r2SCAN+rVV10 predicts that Fr2Ni3Te4 in Fmmm has a computed E<sub>g</sub>^dir of 0.843 eV.

r2SCAN+D4 gives a neutral missing chlorine atom (6-fold site) in tetragonal RbCuCl<sub>3</sub> (rubidium copper trichloride) in I4/mmm (calculated in a cell of 40 atoms) a total magnetization of the cell of 1 μB and a largest local spin magnetic moment μ<sub>spin</sub> of 0.406 μB.

DFT-LDA gives a neutral missing silver atom in triclinic AgGaBr<sub>2</sub>I<sub>2</sub> in P1 (calculated in a cell of 30 atoms) a computed widest band gap in the vicinity of the Fermi level of 2.199 eV and a computed electronic gap between occupied and empty levels of 0.000 eV.

MACE-MPA-0 (machine-learned potential) gives orthorhombic Hf<sub>3</sub>NbCN<sub>2</sub> in Imm2 (remark: without LO-TO splitting) a top zone-centre optical mode of 520 1/cm.

DFT (PBEsol) gives a neutral scandium-on-gold antisite (site 1 of 2) in orthorhombic ScAuO<sub>3</sub> in Cmmm (30-atom supercell, referenced to the pure elements) a ΔE<sub>f</sub> of -8.92 eV.

HLE16 predicts that a neutral Ga vacancy (site 3 of 3) in Ga3Al5P8 in R3m (48-atom cell) (remark: doubtful) has a total magnetization of the cell of 2.994 μB.

HSEsol gives Fe4Rh5Zn in P4/mmm a density of states within about 0.2 eV of the Fermi energy of 0.227 states/eV per atom, a degree of spin polarisation around E<sub>F</sub> of -33.21 % and a largest local spin magnetic moment μ<sub>spin</sub> of 3.715 μB.

DD-r2SCANH predicts that an aluminum atom occupying a vanadium lattice site in zircon-type lanthanum vanadate (1/8 substitution) (remark: doubtful: the run may have ended in a false, metastable or unconverged electronic or spin state) has a computed widest band gap in the vicinity of the Fermi level of 3.007 eV and a computed electronic gap between occupied and empty levels of 0.000 eV. In the lab, undoped LaVO4 (monoclinic monazite, P21/c) shows a band gap of 3.5 eV (powder).

r2SCAN meta-GGA gives a neutral missing yttrium atom (next to 2 Al and 6 Zn) in orthorhombic Y<sub>4</sub>Zn<sub>3</sub>Al in Pmmm (calculated in a cell of 32 atoms) (remark: doubtful: the cell, or its vacuum, may be too small for this result) an avg. 1NN radial relaxation around the defect (+ outward, − inward) of 0.454 Å and a maximum change in position of a host atom of 1.035 Å.

vdW-DF2 predicts that tetragonal IrPd<sub>8</sub>(001) surface in I4/mmm (d<sub>slab</sub> = 3.9 Å) has a work function φ of 5.51 eV.

PET-OMAD-S (machine-learned potential) gives rhombohedral In<sub>3</sub>Ga<sub>2</sub>AlN<sub>6</sub> in R3 a ΔH<sub>f</sub> of -0.38 eV atom⁻¹.

v2-sregTM predicts that the (010) surface of VRh5 in Cmmm (16.9 Å film) has a density of states within about 0.2 eV of the Fermi energy of 0.926 states/eV per atom.

MVS gives triclinic SrCuAuSn<sub>2</sub> in P1 a density of states within about 0.4 eV of the Fermi energy of 0.357 states/eV per atom.

HSE06 hybrid DFT gives the (010) surface of NaCa3Bi2H in Immm (9.4 Å film) a conduction band minimum below the vacuum level of 2.01 eV.

r2SCAN meta-GGA gives orthorhombic In<sub>2</sub>GaAl<sub>2</sub>As<sub>5</sub> in Imm2 a hole effective mass (harmonic mean over directions) of 0.158 m₀.

HSE06 hybrid DFT predicts that a neutral missing sulfur atom in monoclinic Sr<sub>4</sub>SSe<sub>3</sub> in P2/c (32-atom supercell, referenced to the pure elements) (remark: doubtful: it includes the strain energy of another functional's geometry) has a ΔE<sub>f</sub> of 5.03 eV.

HSE06 hybrid DFT predicts that the (11-20) surface of Zr2N2S in P-3m1 (5.4 Å film) has a VBM depth below vacuum of 4.55 eV.

r2SCAN+SOC gives a nitrogen atom occupying an oxygen lattice site (4-fold site) in rhombohedral SrPuO<sub>4</sub> in R-3m (1/16 substitution) (remark: doubtful) a density of states within about 0.4 eV of the Fermi energy of 0.192 states/eV per atom.

r2SCAN meta-GGA gives a (110) film of WIr (about 8 Å thick ({100} on the underlying cubic axes), with Pt for the outermost Ir) a density of states within about 0.2 eV of the Fermi energy of 0.592 states/eV per atom.

r2SCAN meta-GGA predicts that a neutral Ti vacancy in TiRhCuAl in F-43m (32-atom cell) has an avg. 1NN radial relaxation around the defect (+ outward, − inward) of -0.420 Å and a maximum change in position of a host atom of 0.960 Å.

DFT-LDA gives the (11-20) surface of BaRhO6I in P312 (7.9 Å film) a VBM depth below vacuum of 5.46 eV.

r2SCAN meta-GGA gives the (11-20) surface of Mg3Hf2 in R-3m (9.5 Å film) an average nearest-neighbour interatomic distance of 3.053 Å, a z<sub>max</sub> − z<sub>min</sub> of the slab's atomic positions of 7.977 Å and a minimum atomic pair distance r<sub>min</sub> of 2.917 Å.

r2SCAN meta-GGA predicts that monoclinic Rh<sub>3</sub>NiB<sub>2</sub>(100) surface in C2/m (d<sub>slab</sub> = 16.4 Å) has a work function φ of 4.80 eV.

HSE06 hybrid DFT predicts that tetragonal NaTlO<sub>2</sub>(101) surface in I4<sub>1</sub>/amd (d<sub>slab</sub> = 8.5 Å) has a conduction band minimum below the vacuum level of 3.32 eV.

r2SCAN meta-GGA gives a selenium atom occupying a sulfur lattice site (site 1 of 2) in triclinic Sc<sub>6</sub>Ge<sub>2</sub>PS<sub>3</sub> in P-1 (1/9 substitution) an a of 3.777 Å, a lattice parameter b of 7.602 Å, a cell length c of 8.489 Å, a ⟨d⟩ from the doped site to its 6 NNs of 2.751 Å and a change in average atomic volume of 0.768 %.

HSE06 hybrid DFT gives the (010) surface of ScNb2O6 in P21/c (4.8 Å film) (remark: doubtful: the k-points may have missed a band edge, or a crossing of bands) a conduction band minimum below the vacuum level of 3.55 eV.

DFT-LDA predicts that Mn substituting for Ni in HfNi2Si2 in I4/mmm (1 in 10) has a density of states within about 0.4 eV of the Fermi energy of 0.561 states/eV per atom.

r2SCAN+SOC predicts that tetragonal Y<sub>4</sub>HfN<sub>5</sub>(110) surface in I4/m (d<sub>slab</sub> = 5.3 Å) (remark: doubtful: it includes the strain energy of another functional's geometry) has a specific surface energy of 1.88 J/m2.

HSE03 predicts that cubic SrMgLaIn(110) surface in F-43m (d<sub>slab</sub> = 5.6 Å) has a work function φ of 2.67 eV.

PBEsol+DMFT gives trigonal Na<sub>2</sub>LiCoH<sub>6</sub> in P-3m1 a max. long-lived d moment (PM state) of 0.069 μB and a largest unscreened (instantaneous) d-shell local moment of 1.171 μB.

PET-MAD-S 1.6 (machine-learned potential) predicts that tetragonal Cu<sub>2</sub>InGaSe<sub>4</sub> in I-4 has a bulk elastic modulus of 26 GPa.

r2SCAN meta-GGA predicts that cubic MgTaIrZn(110) surface in F-43m (d<sub>slab</sub> = 8.9 Å) has a work function φ of 4.39 eV.